First-principles data

compound & symmetry & system & measured & method & remark & result \\
\hline
Zr₅RuFe₄ (1 1 0) surface & No. 123 & film 4.5 angstroms in thickness & - & PBEsol & - & workfunction 3.78 eV \\
CaMgSb (1 0 0) surface & No. 139 & film 6.6 angstroms in thickness & - & PBEsol & - & calculated electronic band gap 0.00 eV \\
cadmium pyrophosphate & No. 2 & neutral V_O center (site 1 of 7), 44 atoms per supercell, pure elements as reference & - & r2SCAN+D3(BJ)-ATM & - & formation energy 4.35 eV \\
A15 Nb₃Ir & - & Pd_Nb center, 1 of 24 replaced & - & r2SCAN+rVV10+SOC & - & density of electronic states g(E) within roughly 0.4 eV on either side of the Fermi level 0.691 states/eV per atom \\
HfCoSi & Pnma & neutral Hf-on-Co antisite, 24-atom cell & - & r2SCAN & - & density of electronic states g(E) within roughly 0.4 eV on either side of the Fermi level 0.631 states/eV per atom \\
MnGa₄ & No. 166 & Al_Ga center, 1 of 24 replaced & - & r2SCAN & - & density of electronic states g(E) within roughly 0.4 eV on either side of the Fermi level 0.243 states/eV per atom; total spin magnetic moment of the cell 0.000 Bohr magnetons; maximum local spin moment 1.798 Bohr magnetons \\
cobalt antimonate (101̄0) surface & No. 162 & film 9.0 angstroms in thickness & bulk CoSb2O6 (P42/mnm): optical gap = 1.82 eV (powder, UV-visible spectroscopy) & PBEsol+DMFT & not the ground state & calculated electronic band gap 1.79 eV \\
Sr₂Ba₃CdPb₂Te₈ & No. 12 & - & - & SevenNet-l3i5 (machine-learned potential) & - & V/N 38.9 Å^3/atom \\
Nb₅Cr & No. 65 & - & - & PBEsol & - & density of electronic states g(E) within roughly 0.2 eV on either side of the Fermi level 1.269 states/eV per atom \\
Sc₈As₃PSe₄ & No. 166 & - & - & HISS & - & density of electronic states g(E) within roughly 0.4 eV on either side of the Fermi level 0.316 states/eV per atom \\
Ta₄Mo₂RuCo & No. 166 & neutral Mo_Ta center (next to 3 Co, 4 Mo and 1 Ru), 32 atoms per supercell, pure elements as reference & - & HSE06 & doubtful: it includes the strain energy of another functional's geometry & formation energy 0.79 eV \\
MnFe₂Ni (1 0 0) surface & No. 139 & film 6.9 angstroms in thickness & - & HSE06 & doubtful: it includes the strain energy of another functional's geometry & surface energy per unit area 1.46 J/m^2 \\
Mg₂Al₃B₁₀ & No. 191 & - & - & HSE06 & - & B_0 185 GPa \\
ordered Mg₀.₆₂₅Zn₀.₃₇₅O & No. 10 & Sb_Mg center (site 2 of 3), 1 of 10 replaced & - & PET-OMat-S (machine-learned potential) & - & energy of substitution 7.01 eV \\
Ir₈Rh₂Co (0 0 1) surface & No. 12 & film 11.6 angstroms in thickness & - & PET-OMat-S (machine-learned potential) & - & surface energy per unit area 2.77 J/m^2 \\
PtPb2 & I4/mcm & (100) surface, 10.5 Å film & - & HSE06 & doubtful: it includes the strain energy of another functional's geometry & surface energy per unit area 0.38 J/m^2 \\
Sr3CaAg4 & P4/mmm & Pb substituting for Ag, 1 in 16 & - & PBEsol & - & energy of substitution -0.80 eV \\
YSc2Cu & - & (110) film, about 8 Å thick (on the ordered crystal's own axes) & - & HISS & - & density of electronic states g(E) within roughly 0.2 eV on either side of the Fermi level 0.795 states/eV per atom \\
Mg₂CdZn₂O₅ & No. 119 & - & - & r2SCAN-L & - & calculated largest gap near E_F 1.312 eV; calculated energy of the lowest unoccupied state relative to the highest occupied state 1.312 eV \\
CsNa₂H₂F & No. 71 & neutral V_F center, 30 atoms per supercell, pure elements as reference & - & r2SCAN & - & formation energy 6.33 eV \\
Mg₃Pt₃Zn₂ & No. 193 & Al_Zn center, 1 of 8 replaced & - & PBEsol & doubtful & energy of substitution -0.76 eV \\
TaCo4Al3 & I4/mmm & - & - & PBEsol & - & polycrystalline transverse sound velocity 3.547 km/s; Debye temperature derived from elastic moduli 512.8 K \\
BaYPt₂P₂ (112̄0) surface & No. 164 & film 10.3 angstroms in thickness & - & v2-sregTM & - & workfunction 3.56 eV \\
zinc orthosilicate-II & - & substitutional B on the Zn site, 1 in every 12 substituted & - & r2SCAN & - & lattice parameter a 6.920 angstrom; unit-cell edge length c 6.432 angstrom; average distance from the dopant site to its 4 nearest neighbors 1.515 angstrom; atomic volume change ΔΩ/Ω_0 -2.825 % \\